Simulation summary

Crystal, Symmetry, measured, Functional, Atomic volume [Å³ per atom]
La2Mo3O12, C2/c, volume = 15.21 Å³/atom (diffraction), r2SCAN, 15.2
orthorhombic Ag8GeS6, -, volume = 19.99 Å³/atom (diffraction), r2SCAN, 20.1
rhombohedral Pt2NiSc4, R-3m, -, r2SCAN, 18.9
rhombohedral Ga2BeO4, R-3, -, r2SCAN, 11.1